{"formula": "Na2GeMoN4", "sg": "I-4", "case": "-1.6% uniaxial strain along [001]", "xc": "BLYP", "calculated smallest direct gap [eV]": 2.003}
{"formula": "rhombohedral magnesium scandium selenide", "sg": "R-3m", "xc": "r2SCAN+rVV10", "formation energy [eV/atom]": -1.58}
{"formula": "RbN3", "sg": "P4/mmm", "xc": "DD-r2SCANH", "calculated band gap [eV]": 7.18}
{"formula": "Pt2InF8", "sg": "C2/m", "case": "+3% biaxial strain in the (010) plane", "xc": "PET-OMat-S (machine-learned potential)", "energy relative to the unstrained cell [meV/atom]": 7.508, "mean in-plane stress, positive in tension [GPa]": 2.250}
{"formula": "BaHgSe2", "sg": "Amm2", "case": "+2% uniaxial strain along [100]", "xc": "PBEsol", "remark": "doubtful", "static dielectric constant": 15.3}
{"formula": "orthorhombic Al3PAs2", "sg": "Imm2", "xc": "PET-MAD-S 1.6 (machine-learned potential)", "formation energy [eV/atom]": -0.65}
{"formula": "rhombohedral Ga3InAs4", "sg": "R3m", "xc": "PBEsol+D3(BJ)", "remark": "doubtful: it includes the strain energy of another functional's geometry", "formation energy [eV/atom]": -0.21}
{"formula": "monoclinic Sc3In2N5", "sg": "C2/m", "xc": "PBEsol", "calculated smallest direct gap [eV]": 1.343}
{"formula": "cubic ZrSr6O8", "sg": "Fm-3m", "case": "at 8 GPa", "xc": "PET-OMat-S+D3(BJ) (machine-learned potential)", "mean lattice thermal conductivity at 300 K [W/(m K)]": 8.699, "mean lattice thermal conductivity at 300 K with a single isotope of each element [W/(m K)]": 8.740}
{"formula": "ZnHg4STe4", "sg": "Imm2", "xc": "r2SCAN", "density [g/cm³]": 7.336, "mean distance to the nearest neighbour [Å]": 2.718, "lattice constant a [Å]": 4.470, "lattice constant b [Å]": 4.512, "lattice constant c [Å]": 31.65, "mean distance from the Zn site to its 4 nearest neighbours [Å]": 2.566}
{"formula": "Hg4SeTe3", "sg": "P-4m2", "xc": "PBEsol", "remark": "metallic, and in good metals electrons carry most of the heat; the lattice part leaves out scattering by electrons, so may be too high", "lowest optical phonon at the zone centre (negative if imaginary) [cm⁻¹]": 16.50, "mean lattice thermal conductivity at 300 K [W/(m K)]": 1.052, "lattice thermal conductivity across the c axis at 300 K [W/(m K)]": 1.096, "lattice thermal conductivity along the c axis at 300 K [W/(m K)]": 0.963, "mean lattice thermal conductivity at 300 K with a single isotope of each element [W/(m K)]": 1.054}
{"formula": "trigonal Mo3HfS6Te2", "sg": "P3m1", "xc": "rVV10", "volume [Å³/atom]": 21.3}
{"formula": "tetragonal AlFe2", "sg": "I4/mmm", "xc": "LDA (VWN)", "density of states within about 0.4 eV of the Fermi level [states/eV per atom]": 1.096, "spin polarisation near the Fermi level [%]": 20.39, "largest spin moment on one atom [μB]": 1.683}
{"formula": "triclinic GaZn3", "sg": "P-1", "xc": "PBEsol", "volume [Å³/atom]": 15.1}
{"formula": "chalcopyrite magnesium silicon phosphide", "case": "+2.25% shear strain between [100] and [001]", "xc": "r2SCAN+D4", "mean electronic relative permittivity": 7.725, "long-wavelength refractive index (mean over directions)": 2.779, "experiment": "unstrained MgSiP2 (I-42d): electronic permittivity = 7.423 (single crystal, in the basal plane, ellipsometry)"}
{"formula": "tetragonal Ga5AlCo4Ir2", "sg": "I4/mmm", "xc": "WC", "magnetic moment [μB/atom]": 0.08}